First-principles data

GaBAs2 (space group R3m, no. 160) (+2% biaxial strain in the (10-10) plane) was studied in PBE+D3, where its atomic volume equals 19.0 Å³/atom.

BaGaSnH (space group P3m1, no. 156) (on the lattice of SrGaSnH) was studied in MACE-MPA-0 (machine-learned potential), where its lowest optical phonon frequency at Γ (imaginary shown as negative) equals 108.2 cm^-1.

SmO (space group P63/mmc) (at 12 GPa) was studied in DFT-r2SCAN, where its net magnetic moment μ equals 2.98 Bohr magnetons per atom.

Within PET-OMat-S+D3(BJ) (machine-learned potential), VTaO4 (space group R-3m, no. 166) is found to have an atomic volume of 9.9 Å³/atom.

Within r2SCAN+rVV10, Co2PtNi (space group Pmmm, no. 47) is found to have a net magnetic moment μ of 1.26 Bohr magnetons per atom.

Sr3Hf3Al2C2 (space group P-4m2, no. 115) was studied in PET-OMat-S (machine-learned potential), where its ΔH_f equals 0.10 eV per atom.

Within DFT-PBE, Co2ZrSi2 (space group I4/mmm, no. 139) (-2% biaxial strain in the (110) plane) is found to have a lattice strain perpendicular to the (110) planes of 1.304 %.

HfTa3 (space group Cmmm, no. 65) (-3% uniaxial strain along [001]) was studied in DFT-PBE, where its mean density of states in a window of roughly ±0.2 eV centred on E_F equals 1.480 states/eV per atom.

Within DFT-r2SCAN, Ba4Y2ScGaSe10 (space group Cm, no. 8) is found to have a mass density of 5.080 g/cm³, a mean distance to the closest neighbouring atom of 2.780 angstrom, an a-axis lattice constant of 18.31 angstrom, a b of 4.279 angstrom, a unit-cell edge length c of 13.62 angstrom and an angle β between the conventional lattice vectors a and c of 91.89 degrees.

Within DFT-HSE06, CsMnI3 (cesium manganese iodide) (space group P63/mmc, no. 194) is found to have a calculated electronic band gap of 3.99 eV.

Within PET-OMat-S (machine-learned potential), BaNiSTe (space group Pmm2, no. 25) is found to have a lowest optical phonon frequency at Γ (imaginary shown as negative) of -114.7 cm^-1.

Within MACE-MPA-0 (machine-learned potential), HfCr2N3 (space group I4/mmm) is found to have an atomic volume of 10.1 Å³/atom.

SnPbSSe (space group R3m, no. 160) was studied in PET-OMAD-S (machine-learned potential), where its bulk modulus equals 52 GPa.

Al2PAs (space group F-43m, no. 216) was studied in DFT-r2SCAN, where its hole effective mass (harmonic mean over directions) equals 0.307 mₑ, its VRH shear modulus G equals 48.26 GPa, its Young's modulus (Voigt–Reuss–Hill average) equals 121.2 GPa, its highest zone-center phonon frequency of the computed cell equals 418.9 cm^-1 and its relative energy vs. R3m ordering equals -0.011 meV atom⁻¹.

A two-dimensional crystal of VSe2 (vanadium diselenide) was studied in DFT-HSE06, where its electron affinity (EA) equals 5.24 eV.

Within DFT-PBEsol, Pt2AuAg (space group P2/m, no. 10) is found to have an a-axis lattice constant of 4.832 angstrom, a b of 2.784 angstrom, a unit-cell edge length c of 4.953 angstrom, a mass density of 18.34 g/cm³, a mean distance to the closest neighbouring atom of 2.784 angstrom and an angle β between the conventional lattice vectors a and c of 109.2 degrees.

Within bond-order (force field), Cd2SeTe (space group R3m) (+3% biaxial strain in the (0001) plane) is found to have an E_strained − E_unstrained of 13.84 meV atom⁻¹ and a mean in-plane stress (negative in compression) of 2.311 GPa.

Ba2H3NO6 (space group P-62m, no. 189) was studied in DFT (LDA) (remark: doubtful: it includes the strain energy of another functional's geometry), where its ΔH_f equals -1.83 eV per atom.

Within MACE-MPA-0 (machine-learned potential), InGaAlSb3 (space group P3m1, no. 156) (+3.6% uniaxial strain along [11-20]) is found to have an E_strained − E_unstrained of 7.082 meV atom⁻¹ and a stress along the uniaxial loading direction (positive for tension) of 1.931 GPa.

Within DFT-PBEsol, Al2O2Se (space group I4/mmm, no. 139) is found to have an atomic volume of 12.3 Å³/atom.

AuCuCd2Pb2 (space group F222) (-3% uniaxial strain along [001]) was studied in DFT-PBE, where its atomic volume equals 22.9 Å³/atom.

As measured, HfTiO4 (orthorhombic alpha-PbO2 type, disordered, Pbcn) has a formation enthalpy of -2034 kJ/mol, or -3.513 eV/atom (powder, 298 K, oxide-melt solution calorimetry with tabulated oxide enthalpies). Within r2SCAN+rVV10, HfTiO4 (hafnium titanate) (space group P-4m2, no. 115) (remark: doubtful: it includes the strain energy of another functional's geometry) is found to have a ΔH_f of -3.57 eV per atom.

As measured, Si0.8Ge0.2 (alloy, amorphous) has an optical gap of 1.62 eV (film, hydrogenated (a-Si1-xGex:H), glow discharge). Within PBE0@PBE, GeSi4 (space group Cm, no. 8) is found to have a calculated electronic band gap of 1.71 eV.

Hf2ZrMoN4 (space group P-6m2, no. 187) (P-6m2 order with 14% unlike pairs) was studied in DFT-PBEsol, where its atomic volume equals 11.4 Å³/atom.

Within SCAN, Nb2Cr2CN (space group P4mm) (-2.25% biaxial strain in the (001) plane, other dimensions held) is found to have a calculated electronic band gap of 0.00 eV.

Experiment gives KLaSiS4 (monoclinic) a density of 3.127 g/cm³ (single crystal, from X-ray cell). KLaSiS4 (space group P21/m, no. 11) was studied in DFT-r2SCAN, where its a-axis lattice constant equals 6.612 angstrom, its b equals 6.616 angstrom, its unit-cell edge length c equals 8.709 angstrom, its mass density equals 3.049 g/cm³, its mean distance to the closest neighbouring atom equals 2.391 angstrom and its angle β between the conventional lattice vectors a and c equals 107.1 degrees.

AlBAs2 (space group R3m, no. 160) was studied in DFT-PBE, where its calculated electronic band gap equals 0.42 eV.

In experiments on unstrained ZnSe (wurtzite, P63mc), the band gap is 2.8 eV (0 K, direct). Within PBEsol+SOC, wurtzite zinc selenide (space group P63mc, no. 186) (+2% biaxial strain in the (0001) plane) is found to have a calculated electronic band gap of 0.84 eV.

Within DFT-PBE, HfGeO4 (hafnium germanate) (space group I-4m2, no. 119) is found to have a ΔH_f of -2.44 eV per atom.

Within DFT-PBEsol, Hf2ZrTiN4 (space group Pmm2, no. 25) is found to have a mean density of states in a window of roughly ±0.2 eV centred on E_F of 0.352 states/eV per atom.

Within DFT-PBE, CoNi3GeSi3 (space group Pm, no. 6) (+2.25% shear strain between [100] and [010]) is found to have a mean density of states in a window of roughly ±0.2 eV centred on E_F of 0.281 states/eV per atom.

TiTa2Co3 (space group P-3, no. 147) was studied in DFT-PBE, where its ΔH_f equals -0.23 eV per atom.